Computed values

Compound; Space group; Functional; Bulk modulus [GPa]; expt.
rocksalt niobium monocarbide; No. 225; BEEF-vdW; 298; bulk modulus 296 GPa
Mn3Sn; No. 194; HSEsol; 71; bulk modulus 64.5 GPa (hexagonal kagome, antiferromagnetic, single crystal, 300 K, resonant ultrasound spectroscopy)